Computed values

TiRuCu (I4mm) | r2SCAN | atomic volume: 13.8 A^3/atom
Au5Cu3 (P4/mmm) | optB88-vdW | atomic volume: 15.9 A^3/atom
PtCo4Ni3 (Pmm2), -1% biaxial strain in the (010) plane | EAM (force field) | atomic volume: 11.4 A^3/atom
SrSi2-type BaSi2, at 4.5 GPa | HSE06 | atomic volume: 23.6 A^3/atom; vs measured: BaSi2 (P-3m1) at ambient pressure: volume 25.20 Å³/atom (diffraction)
Zn6GeO8 (Fm-3m), at 6 GPa | AM05 | atomic volume: 12.9 A^3/atom
K4HClBr2 (P2/m) | PBEsol | atomic volume: 31.2 A^3/atom
CeNiMg3Al (Cmcm) | HSE06 (remark: doubtful: it relaxed to a cell whose proportions differ from the given one's by over 8%) | atomic volume: 21.5 A^3/atom
ordered Sn0.5Ge0.25Si0.25 (R-3m), +2.4% biaxial strain in the (11-20) plane | r2SCAN | atomic volume: 29.0 A^3/atom
FeSi-type RhSn | MS2 | atomic volume: 16.8 A^3/atom; vs measured: volume 16.92 Å³/atom (diffraction)
LaIrCoSi2 (I-4m2) | PBEsol | atomic volume: 16.5 A^3/atom
Nb4Al3 (I4/mmm), -3% biaxial strain in the (001) plane | PET-OMat-S (machine-learned potential) | atomic volume: 17.1 A^3/atom
AsSe (P21/c), at 2 GPa | rev-vdW-DF2 | atomic volume: 23.8 A^3/atom; vs measured: AsSe (P21/c) at ambient pressure: volume 26.63 Å³/atom (diffraction)
Y5Rh2O12 (C2/m) | r2SCAN | atomic volume: 13.1 A^3/atom
Pb3Ge5Se2Te6 (Cm), +1% uniaxial strain along [100] | r2SCAN | atomic volume: 30.0 A^3/atom
Sr2ZrPbO6 (C2/m) | r2SCAN | atomic volume: 14.3 A^3/atom
PbSi5Ge6 (P3m1), at 1.5 GPa | MACE-MPA-0 (machine-learned potential) | atomic volume: 22.8 A^3/atom
BClBrI (P21/m), +0.5% biaxial strain in the (010) plane | PET-MAD-S 1.6+D3(BJ) (machine-learned potential) | atomic volume: 32.0 A^3/atom
ordered PbS0.5Se0.5 (Pmn21) | r2SCAN | atomic volume: 28.2 A^3/atom
SnSi8C (R3m) | MACE-MPA-0 (machine-learned potential) | atomic volume: 19.8 A^3/atom
BeTe (P-3m1) | rev-vdW-DF2 | atomic volume: 23.4 A^3/atom
MnZnCd2In3 (C2/m) | HSE06 | atomic volume: 23.2 A^3/atom
VCoGe (P63mc) | PBEsol | atomic volume: 12.6 A^3/atom
ordered SrTe0.25Se0.75 (Imma) | r2SCAN | atomic volume: 32.7 A^3/atom
K4Cd4As2BiSb (I4mm), -1.2% biaxial strain in the (110) plane | PBEsol | atomic volume: 28.8 A^3/atom
TiCu3 (Pm-3m) | r2SCAN | atomic volume: 13.1 A^3/atom
Au2Cu3 (R-3m) | SevenNet-l3i5 (machine-learned potential) | atomic volume: 14.6 A^3/atom
ordered CsLaS0.5Se1.5 (P3m1) | SevenNet-l3i5 (machine-learned potential) | atomic volume: 36.0 A^3/atom
Mn3GeSn2 (P6/mmm), spins alternating (0001) planes | TPSS | atomic volume: 17.4 A^3/atom
face-centered cubic Ar | PET-MAD-S 1.6+D3(BJ) (machine-learned potential) | atomic volume: 37.2 A^3/atom
PdSi (C2/m) | HSE06 | atomic volume: 15.0 A^3/atom; vs measured: PdSi (Pnma): volume 14.65 Å³/atom (diffraction)
Pd3Si4 (C2/m), +2% biaxial strain in the (100) plane | r2SCAN | atomic volume: 16.1 A^3/atom
In4GaN5 (I-4), -1.2% biaxial strain in the (001) plane | GFN1-xTB (tight binding) | atomic volume: 16.1 A^3/atom